formula  space group  system  functional  remark  magnetic moment per atom [μB per atom]  experiment
MnNi5  Cmmm  -  LDA  -  0.88  -
Ti$_3$Fe$_3$CN$_5$  P3m1  -  HSE12s  -  0.56  -
TaOsAgO$_6$  P312  -  PBEsol  -  0.20  -
grattarolaite (Fe$_3$PO$_7$)  -  -  HSE06  not the ground state  1.36  -
BiFe$_2$AlO$_6$  P4/mmm  -  PBEsol  -  0.53  -
H$_4$MnBi$_3$NS$_6$  R3  -  HISS  -  0.33  -
Sr2MnWO6  P21/c  +2.4% biaxial strain in the (100) plane  TASK  not the ground state  0.50  -
Mn2Ga2AlIn  Pmm2  Pmm2 order with 0% unlike pairs  r²SCAN  -  0.75  -
TaMn$_4$PtC$_2$  Immm  -  optB88-vdW  -  0.18  -
Fe7Co2  P-3m1  -  PBEsol  -  2.29  -
VTe$_2$  P6$_3$mc  ε$_{biax}$ = +2.25% in the (0001) plane, all other strains zero  r2SCAN+rVV10  doubtful  0.44  -
Fe$_5$Si  P4/mmm  -  AM05  -  1.84  -
VCl3  -  sheet, on the lattice of TiCl3  r²SCAN  -  0.50  -
ErAsO4  I41/a  -  HSE06  -  0.50  -
ErTeBr  Pmmn  in the ErSeBr lattice  HSE06+D3(BJ)  -  1.00  -
Fe$_{14}$CoGa  Cmmm  -  PBEsol  -  2.08  -
BaAg2CuF8  I-4  at 10 GPa  r²SCAN  -  0.08  -
RuAgF6  R-3  +2.4% uniaxial strain along [0001]  PBEsol+SOC  -  0.37  -
TaTi$_2$  Fd$\bar{3}$m  -  HSE06  -  0.84  -
RbAmO$_2$F$_2$  R$\bar{3}$m  -  PBEsol  -  0.67  -
L10 MnPd  P4/mmm  -  PBEsol  not the ground state  2.23  -
K$_3$NiO$_2$  P4$_2$/mnm  -2% biaxial strain parallel to (110)  PBEsol  -  0.17  -
Mn$_2$CoPd$_9$  I4/mmm  I4/mmm ordering, 56% unlike pairs  r²SCAN  -  1.07  -
EuLi$_4$P$_3$  P4/mmm  -  HSE06  -  0.81  -
Co$_4$NiVS$_8$  R3m  +1% biaxial strain parallel to (0001)  r²SCAN  -  0.21  -
RuTi$_2$O$_6$  P312  in the TaTi$_2$O$_6$ lattice  PBEsol  -  0.22  -
UPSe  P4/nmm  uniaxial [001] strain of +1.6%  LDA  -  0.66  unstrained UPSe (I4/mmm): saturation moment per atom 0.3433 μB (5 K, spontaneous moment from easy-axis magnetisation)
TlNiRhCl$_6$  P$\bar{3}$1m  -  r2SCAN+rVV10  -  0.22  -
LiMnSbO  Pmma  in the LiMnAsO lattice  PBEsol  -  0.00  -
Co$_3$Ga  Pm$\bar{3}$m  +1% biaxial strain parallel to (001)  PBEsol  -  0.98  -
LaCo$_2$P  Cmmm  ferromagnetic configuration  optB88-vdW  -  0.04  -
TaRuCoGa  F$\bar{4}$3m  ε$_{biax}$ = +2% in the (111) plane, all other strains zero  OFR2  -  0.25  -